| crystal | space group | system | theory | result | experimental value |
|---|---|---|---|---|---|
| L12 Pd3Au | Pm-3m, #221 | (110)-plane biaxial strain: +1% | DFT (PBE) | density of states within about 0.2 eV of the Fermi energy 1.327 states/eV per atom; elastic strain energy 2.343 meV/atom; average in-plane stress (tensile positive) 2.317 GPa | - |
| WTiSi2 | Pmm2 | +2% biaxial strain in the (001) plane, other dimensions held | DFT (PBEsol) | density of states within about 0.2 eV of the Fermi energy 0.405 states/eV per atom; average vF 5.952 10⁵ m/s; elastic strain energy 15.35 meV/atom; average in-plane stress (tensile positive) 8.571 GPa | - |
| PtIr2CoSi4 | Pm | - | MS2 | density of states within about 0.2 eV of the Fermi energy 0.245 states/eV per atom | - |
| ReRu | P3m1, #156 | - | DFT (PBEsol) | density of states within about 0.2 eV of the Fermi energy 0.752 states/eV per atom | - |
| ordered Mg0.5Zn0.5 | Pm-3m, #221 | P = 5 GPa | AM05 | density of states within about 0.2 eV of the Fermi energy 0.300 states/eV per atom; average vF 12.70 10⁵ m/s | - |
| Hf2Ag | I4/mmm, #139 | - | DFT (PBEsol) | density of states within about 0.2 eV of the Fermi energy 0.414 states/eV per atom; average vF 4.620 10⁵ m/s | - |
| NiAgAl3 | P3m1, #156 | - | DFT (PBE) | density of states within about 0.2 eV of the Fermi energy 0.201 states/eV per atom | - |
| sodium | Im-3m, #229 | - | DFT (PBEsol) | density of states within about 0.2 eV of the Fermi energy 0.459 states/eV per atom; average vF 10.64 10⁵ m/s; polycrystalline shear modulus in the Voigt-Reuss-Hill approximation 2.82 GPa; VRH Young's modulus 7.56 GPa; elastic tensor component C11 8.85 GPa; elastic tensor component C12 7.42 GPa | shear modulus 2.53 GPa, Young's modulus 6.8 GPa (bcc), C11 7.6 GPa, C12 6.22 GPa (bcc, single crystal) |
| CoNiCu | I4mm, #107 | [110] axis strained uniaxially by +1% | DFT (PBE) | density of states within about 0.2 eV of the Fermi energy 0.850 states/eV per atom; average vF 3.276 10⁵ m/s; spin polarisation of the electronic states near the Fermi level -64.52 %; highest spin magnetic moment among all atomic sites 1.672 μB | - |
| WC-type NbN | P-6m2 | - | TPSS | density of states within about 0.2 eV of the Fermi energy 0.102 states/eV per atom | - |
| Ba2BiPbO6 | C2/m, #12 | - | DFT (PBEsol) | density of states within about 0.2 eV of the Fermi energy 0.130 states/eV per atom | - |
| NiCo2Al3 | P-3m1, #164 | - | DFT (PBE) | density of states within about 0.2 eV of the Fermi energy 0.454 states/eV per atom; spin polarisation of the electronic states near the Fermi level 18.50 %; highest spin magnetic moment among all atomic sites 0.525 μB; direction-averaged ωp 5.051 eV; basal-plane Drude plasma energy ħω_p 5.037 eV; bare c-axis plasma frequency ωp,c 5.080 eV | - |